{"formula": "cubic boron nitride", "case": "uniaxial strain ∥ [111]: -0.5%", "observed": "unstrained BN (F-43m): thermal conductivity = 760 W/(m K) (300 K); unstrained BN (cubic, F-43m): thermal conductivity = 760 W/(m K) (300 K); unstrained BN (zincblende, F-43m): thermal conductivity = 7.6 W/(cm K) (298 K)", "xc": "r2SCAN meta-GGA", "lowest optical phonon frequency at Γ (imaginary shown as negative) [cm⁻¹]": 1041, "orientation-averaged phonon thermal conductivity at 300 K [W m⁻¹ K⁻¹]": 847.0, "phonon thermal conductivity κph in the plane normal to c at 300 K [W m⁻¹ K⁻¹]": 835.9, "c-axis lattice thermal conductivity at 300 K [W m⁻¹ K⁻¹]": 869.0, "isotopically pure lattice thermal conductivity κ_pure at 300 K, averaged over x, y and z [W m⁻¹ K⁻¹]": 1871}